Calculated properties

With GGA-PBEsol, we obtain for WC-type NbN (P-6m2) an electronic DOS in a window of about ±0.2 eV centered on the Fermi energy of 0.124 states/eV per atom and a total energy with respect to the P63/mmc structure (form 1) of -185.6 meV/atom.

With PET-OMat-S+D3(BJ) (machine-learned potential), we obtain for SnMoS4 (P-6m2) (+1.5% uniaxial strain along [0001]) a min. optical phonon freq. at Γ (imag. as negative) of 27.87 cm^-1.

With GGA-PBEsol, we obtain for LaLuAl2O6 (Imm2) (remark: doubtful) a hole effective mass (harmonic mean over directions) of 0.979 mₑ.

Calculations on Ti2ZrBa3O9 (Cmmm) (ε_[100] = -0.8%, uniaxial) with GGA-PBE yield an energy relative to the unstrained structure of 0.762 meV/atom and a uniaxial tensile stress (negative in compression) of -2.055 GPa.

With GGA-PBEsol, we obtain for In2GaAlO6 (Cm) (+1.12% shear strain between [100] and [010]) (remark: doubtful: the differences between the cells may be largely numerical noise or rounding) an electron effective mass m* of 0.25 mₑ.

Calculations on MgLaLuO4 (I4mm) with vdW-DF-C09 (remark: doubtful) yield a hole effective mass (harmonic mean over directions) of 2.622 mₑ.

With AM05, we obtain for TiBiFe2O6 (R3) (at 3 GPa) a theoretical band gap of 0.00 eV.

With GFN1-xTB (tight binding), we obtain for Ga3AlAs4 (Cc) a mean atomic volume of 23.4 Å³ per atom.

With HSE06@PBE, we obtain for Zr2GeSiO8 (I-4) (+2% biaxial strain in the (100) plane, other dimensions held) a theoretical direct band gap of 5.965 eV.

Calculations on L12 PtFe3 (Pm-3m) (ε_[001] = -1%, uniaxial) with GGA-PBE yield an electronic DOS in a window of about ±0.2 eV centered on the Fermi energy of 1.128 states/eV per atom, a spin polarization near the Fermi level of -38.18 % and a largest local magnetic moment (spin contribution) of 2.599 μB. In the lab, unstrained PtFe3 (Pm-3m) shows an ordered moment of 2.7 μB (for Fe).

With WC, we obtain for BaTiO3 (C2221) (+1.5% uniaxial strain along [001]) an electron effective mass m* of 0.87 mₑ. In experiments on unstrained BaTiO3 (phase not stated), the electron mass is 10 m_e (smallest effective mass, slightly oxygen-deficient).

With GGA-PBE, we obtain for PbGe3 (Cmcm) a GH of 25.37 GPa, an isotropic Young's modulus in the Voigt–Reuss–Hill (VRH) scheme of 63.97 GPa, a ν_VRH of 0.261, a longitudinal wave velocity of the polycrystalline aggregate of 3.553 km/s, a transverse sound velocity vt of the polycrystalline aggregate of 2.022 km/s and a Debye temperature derived from elastic moduli of 219.2 K.